Simulation summary

PBEsol gives 6H-CSi (P6_3mc, hexagonal) (initial space group P63mc) a V/N of 10.3 Å3/atom. In the lab, CSi (P63mc) shows a volume of 10.36 Å³/atom (6-layer polytype, diffraction).

PBE+U predicts that CsNaMnF6 (F-43m) has a V/N of 17.7 Å3/atom.

PBE gives Mg2Sb2Sr (P-3m1, trigonal) a V/N of 30.8 Å3/atom. In experiments on it, the volume is 29.96 Å³/atom (diffraction).

MACE-MPA-0 (machine-learned potential) gives AlAs4GaIn2 (P3m1, trigonal) a V/N of 26.6 Å3/atom.

SevenNet-0 (machine-learned potential) gives Al3CoIr2 (C2/m, monoclinic) (ε_[010] = +1.2%, uniaxial) a V/N of 13.2 Å3/atom.

PBEsol gives GaInO6Sc2 (R3, rhombohedral) (ε_[11-20] = -1.2%, uniaxial) a V/N of 11.3 Å3/atom.

LDA gives Br3Cl3Cs2Pb2 (Cm, monoclinic) (biaxial ε∥ = -0.8%, (100) plane) a V/N of 36.2 Å3/atom.

LDA predicts that AlO4ScZn (R3m, rhombohedral) (biaxial ε∥ = +1.5%, (0001) plane) has a V/N of 10.7 Å3/atom.

MACE-MPA-0+D3(BJ) (machine-learned potential) gives Sn2S3Se (P3m1) (at 2 GPa) a V/N of 22.1 Å3/atom.

r2SCAN+D3(BJ) gives H3TeCCl3 (P2_1/c, monoclinic) a V/N of 18.5 Å3/atom. Measurements on it find a volume of 18.84 Å³/atom (diffraction).

SevenNet-l3i5 (machine-learned potential) gives AuEu2Pt (Fm-3m, cubic) (biaxial ε∥ = +2.4%, (001) plane) a V/N of 25.7 Å3/atom.

PBE+D3(BJ) predicts that CaHMgN (I4_1md, tetragonal) has a V/N of 13.0 Å3/atom.

PBE predicts that CdSb2Sn (P3m1, trigonal) (at a pressure of 3 GPa) has a V/N of 33.9 Å3/atom.

PET-MAD-S 1.6 (machine-learned potential) gives AlGa2N4Sc (Pm, monoclinic) a V/N of 11.9 Å3/atom.

PET-OMat-S (machine-learned potential) gives HfO6Pb2Sn (Pmm2, orthorhombic) (biaxial ε∥ = +2%, (010) plane) a V/N of 14.8 Å3/atom.

PBE predicts that Al7As8Ga (P-4m2, tetragonal) has a V/N of 23.6 Å3/atom.